An Al(Ga) center (site 2 of 4) in Ga7P6As (Cm) (sublattice concentration 1/14) was studied in DFT-PBE (remark: doubtful), where its substitution energy equals -0.40 eV. Within DFT (r2SCAN), CoPt2Cu (Pmmm) is found to have a density of states within about 0.2 eV of the Fermi level of 0.578 states/eV per atom, a mean Fermi velocity of 5.069 10⁵ m/s, a spin polarisation near the Fermi level of -43.70 % and a largest spin moment on one atom of 2.213 μB. Within WC, a Zn(Ga) center in ScInGaAlS6 (R3) (sublattice concentration 1/4) (remark: doubtful) is found to have a net spin moment of the cell of 0.126 μB and a largest spin moment on one atom of 0.009 μB. Within DFT-PBEsol, diamond-cubic Ge(001) surface (Fd-3m) (5.7 Å thick hydrogen-passivated film) is found to have a calculated band gap of 1.83 eV. Experimentally, NaNbO3 (R3c) has a volume of 11.93 Å³/atom (84 K, diffraction). N-phase NaNbO3 was studied in PET-OMAD-S (machine-learned potential), where its volume equals 12.0 Å³ per atom. Within DFT (LDA), a (110) slab of Fe-Co-Cu compound Fe2CoCu (Pmmm) (4.0 Å thick film) (remark: doubtful) is found to have a density of states within about 0.2 eV of the Fermi level of 1.150 states/eV per atom and a spin polarisation near the Fermi level of -52.78 %. θ-Al2O3(001) surface (C2/m) (5.5 Å thick film) was studied in DFT-PBEsol, where its mean distance to the nearest neighbour equals 1.759 Å, its distance between the film's outermost nuclei equals 4.304 Å and its shortest distance between two atoms equals 1.724 Å. InGaSeTe (R3m) was studied in MACE-MPA-0+D3(BJ) (machine-learned potential), where its formation energy equals -0.39 eV per atom.